Calculations on Ba4B11O20F [#36] with revPBE+D3 yield a calculated band gap of 5.3 eV. Calculations on K2EuSiSe5 [P21/c] with PBE+D3 yield a calculated smallest direct gap of 0.30 eV. In experiments on K2EuSiSe5 (P21/c), the band gap is 2.0 eV (monoclinic). With vdW-DF-cx, we obtain for tantalum tetrachloride [#12] a formation energy of -1.5 eV atom⁻¹. Experimentally, it has a formation enthalpy of -705 kJ/mol (monoclinic, 298 K). Calculations on spinel ZnGa2O4 [Fd-3m] with B3LYP yield a calculated band gap of 4.5 eV. With PBE0, we obtain for PbTaSe2 [P-6m2] an average volume per atom of 24 Å³/atom. When it is measured, the volume is 23.96 Å³/atom (diffraction). Calculations on barium manganite [#186] with BLYP (remark: of the electrons alone, at long wavelengths) yield an index of refraction of 2.33 and a birefringence Δn of 0.773. With BEEF-vdW, we obtain for bismuthinite (bismuth sulfide) [#62] a cell parameter a of 11.923 angstrom, a b lattice parameter of 4.049 angstrom and a unit cell dimension c of 11.331 angstrom. Measurements on Bi2S3 (Pnma) find a = 11.322 Å (powder X-ray diffraction, on the paper's own axes). Calculations on tetragonal dimanganese boride [#140] with AM05 yield a cell parameter a of 5.005 angstrom and a unit cell dimension c of 4.059 angstrom. In the lab, it shows a = 5.15, c = 4.21 Å (CuAl2 type (C16)). With r2SCAN0, we obtain for zinc blende cadmium telluride an ω_TO(Γ) of 138 cm⁻¹. Measurements on CdTe (F-43m) find a zone-centre TO phonon of 141 cm⁻¹ (300 K, neutron scattering). Calculations on carobbiite (potassium fluoride) with optB86b-vdW yield an ω_TO(Γ) of 192 cm⁻¹. In experiments on it, the zone-centre TO phonon is 191 cm⁻¹ (300 K, absorption spectra). With B3LYP, we obtain for 2-MnP4 [P-1] an average volume per atom of 15 Å³/atom. In experiments on it, the volume is 14.61 Å³/atom (diffraction). Calculations on alpha-zinc phosphide [#137] with r2SCAN+D3 yield a longitudinal elastic wave velocity of 5.25 km s⁻¹, a v_T of 2.91 km s⁻¹ and a θ_Debye of 367 K. Experimentally, it has a longitudinal speed of sound of 5290 m/s (polycrystal, ultrasonic), a transverse speed of sound of 2501 m/s (polycrystal, ultrasonic) and a Debye temperature of 320 K (tetragonal). With revTPSS, we obtain for pyrite FeS2 [Pa-3] a longitudinal elastic wave velocity of 8.27 km s⁻¹, a v_T of 5.27 km s⁻¹ and a θ_Debye of 730 K. As measured, it has a longitudinal speed of sound of 8.1 km/s (pyrite, isotropic polycrystalline average), a transverse speed of sound of 5.01 km/s (from the shear modulus and density) and a Debye temperature of 645 K (from Debye-type fit to thermal expansion). Calculations on spinel cadmium chromium sulfide with revPBE yield an average volume per atom of 20 Å³/atom. Experiment gives it a volume of 19.05 Å³/atom (diffraction). Calculations on zirconium triselenide [#11] with r2SCANh yield a calculated band gap of 1.4 eV. In the lab, it shows an optical gap of 1.2 eV (ZrSe3 type, optical absorption). Calculations on rock-salt ThC [Fm-3m] with BLYP yield a cell parameter a of 5.427 angstrom. Measurements on it find a = 5.346 Å (fcc). Calculations on indium(I) bromide [#63] with rVV10 yield a cell parameter a of 4.534 angstrom, a b lattice parameter of 12.456 angstrom and a unit cell dimension c of 4.676 angstrom. Measurements on InBr (Cmcm) find a = 4.46, b = 12.39, c = 4.73 Å (diffraction, on the paper's own axes). With PBE0, we obtain for tetragonal potassium borohydride a cell parameter a of 4.725 angstrom and a unit cell dimension c of 6.613 angstrom. Measurements on it find a = 4.684, c = 6.571 Å (low-temperature tetragonal, below 197 K). With B3LYP, we obtain for inverse spinel nickel ferrite [#74] a cell parameter a of 5.956 angstrom, a b lattice parameter of 5.944 angstrom and a unit cell dimension c of 8.373 angstrom. Calculations on calcite-type VBO3 [R-3c] (on the r2SCAN+U structure) with B3LYP yield a calculated band gap of 2.9 eV. With r2SCANh, we obtain for Ba2CoWO6 [Fm-3m] an average volume per atom of 13 Å³/atom. In the lab, it shows a volume of 13.30 Å³/atom (diffraction). With r2SCAN0, we obtain for Ga2SnGeS6 [#43] an average volume per atom of 24 Å³/atom. Measurements on it find a volume of 23.79 Å³/atom (298 K, diffraction). With r2SCAN0, we obtain for corundum-type Mg4Nb2O9 a static dielectric constant κ of 12. In the lab, it shows a static permittivity of 12.4 (powder, microwave dielectric measurement). With r2SCANh, we obtain for 3R-silver gallium oxide an average volume per atom of 12 Å³/atom. In the lab, AgGaO2 (Pna21) shows a volume of 13.59 Å³/atom (293 K, diffraction).